Computed values

Within PBEsol, CrNbS4 in P-6m2 (remark: doubtful: it includes the strain energy of another functional's geometry) is found to have an E_f of -0.88 eV per atom. ordered ScTa0.5Nb0.5O4 in C2 was studied in MACE-MPA-0 (machine-learned potential), where its bulk modulus K equals 145 GPa. Within PBEsol, NaMgNdHg in F-43m (uniaxial [001] strain of +2%) (remark: not the ground state) is found to have a crystallographic density D_x of 6.220 g/cm³, a mean NN distance of 3.240 angstrom, a distance from neodymium to the closest atom in its first coordination shell of 3.240 angstrom, a distance from Nd to its farthest first-shell neighbor of 3.240 angstrom and a mean transverse strain ε_trans of -0.844 %. Within r2SCAN, BCT-zinc oxide ((001)-plane biaxial strain: +3%) (remark: without LO-TO splitting) is found to have a maximum zone-center phonon frequency (no LO-TO splitting) of 586 cm^-1. In the lab, ZnO (P63mc) shows a highest zone-centre phonon of 552 cm⁻¹ (the silent B1 mode, at 10 K, by inelastic neutron scattering, on a single crystal). Within PBE, CoNi3Si8 in Pmmm (-2% biaxial strain in the (001) plane) is found to have a distance from Co to its farthest first-shell neighbor of 2.313 angstrom and a strain along the (001) plane normal of 1.644 %. LaYAl2O6 in R32 (+3.6% uniaxial strain along [11-20], other dimensions held) was studied in r2SCAN (remark: doubtful: two programs disagree under PBEsol), where its conduction-band effective mass equals 1.13 m_0. Within PBE, indium arsenide (InAs) in P63/mmc is found to have a V/N of 24.1 Å³/atom. Experiment gives InAs (F-43m) a volume of 27.79 Å³/atom (diffraction). Within GW (G₀W₀@PBE), aluminum tantalate (AlTaO4) in P-4m2 (under 4 GPa) is found to have a calculated E_gap of 4.66 eV. Within GFN1-xTB (tight binding), silicon carbide (SiC) in R-3m (uniaxial [11-20] strain of +0.8%) is found to have a calculated E_gap of 0.94 eV. Experimentally, unstrained SiC (6H, P63mc) has a band gap of 3.03 eV (0 K, indirect). Within SevenNet-0 (machine-learned potential), tellurium (Te) in Pm-3m is found to have a modulus of rigidity (Hill average) of 6.41 GPa, a Hill-averaged Young's modulus of 18.41 GPa, a relative total energy (P3221 phase taken as zero) of 0.00 meV atom⁻¹, a Poisson's ratio (Voigt–Reuss–Hill average) of 0.437, a polycrystalline longitudinal sound velocity of 2.983 km/s and a polycrystalline transverse sound velocity of 0.995 km/s. In the lab, Te (P3121) shows a shear modulus of 16.7 GPa (polycrystal, 298 K), a Young's modulus of 41 GPa and a longitudinal speed of sound of 2610 m/s, or 2.61 km/s. In the lab, Te (P3221) shows a transverse speed of sound of 1.41 km/s (polycrystal, 98% dense, ultrasonic pulse-echo). In the lab, Te (hexagonal, P3121) shows a Poisson's ratio of 0.33. Within PBE, Fe6GaSb in P-6m2 (ferromagnetic (0001) sheets with alternating magnetization) is found to have an electronic DOS in a window of about ±0.2 eV centered on the Fermi energy of 0.968 states/eV per atom, a spin polarization near the Fermi level of 2.08 %, a largest on-site spin moment of 2.157 μ_B and an energy difference E − E(FM start) of 155.4 meV per Fe atom. HfMoTiO6 in P3m1 was studied in WC, where its net magnetization equals 0.22 μB/atom.